Calculated properties

1. W2S3Te (space group P3m1): PBE+D3(BJ) electron band mass 0.44 m_0
2. hexagonal Ag2 Li1 (space group P6/mmm, #191): r2SCAN frequency of the lowest Γ-point optical mode (negative values denote imaginary frequencies) -55.90 cm^-1
3. Cu2NiSn (space group Fm-3m): SevenNet-l3i5 (machine-learned potential) E_f 0.02 eV per atom [lab value: Cu2NiSn (alloy, Fm-3m): formation enthalpy = -56.39 kJ/mol (298 K, tin solution drop calorimetry)]
4. monoclinic Ge2 O8 Si1 Sn1 (space group Pm, #6), -0.5% biaxial strain in the (001) plane: PBEsol direction-averaged hole mass mh (harmonic mean) 1.378 m_0, strain energy per atom 0.594 meV/atom, average in-plane stress (σxx + σyy)/2 (tensile > 0) -1.777 GPa
5. monoclinic Pt2 S2 Se1 Te1 (space group C2/m, #12), +0.5% uniaxial strain along [010]: r²SCAN+D3(BJ) a-axis length 12.54 Å, cell length b 3.714 Å, cell length c 12.74 Å, theoretical density 8.438 g/cm^3, mean nearest-neighbor separation 2.450 Å, minimum first-shell coordination distance d_min of Te 2.624 Å
6. hexagonal Hg1 Li1 Na1 (space group P-6m2, #187): r2SCAN volume 23.2 Å3/atom
7. tetragonal As1 B2 Sb1 (space group P-4m2, #115), +2% biaxial strain in the (001) plane: PBE (remark: without LO-TO splitting) highest Γ-point phonon frequency 635 cm^-1
8. hexagonal germanium carbide (space group P63/mmc, #194): HSE06 computed bandgap 1.02 eV
9. tetragonal Al2 In1 N6 Sc3 (space group P4mm, #99): AM05 electron band mass 0.23 m_0
10. orthorhombic ordered Mo0.75W0.25Se2 (space group Imm2, #44), +3.6% biaxial strain in the (010) plane, other dimensions held: GFN1-xTB (tight binding) electron band mass 0.93 m_0
11. monoclinic ordered CdS0.125Se0.875 (space group Pm, #6): LDA a-axis length 10.09 Å, cell length b 4.236 Å, cell length c 10.09 Å, theoretical density 5.724 g/cm^3, mean nearest-neighbor separation 2.581 Å, β angle of the conventional unit cell 93.33 °
12. rutile germanium(IV) oxide: PBE+D3(BJ)-ATM computed min. direct gap 1.383 eV [lab value: band gap = 4.68 eV (rutile)]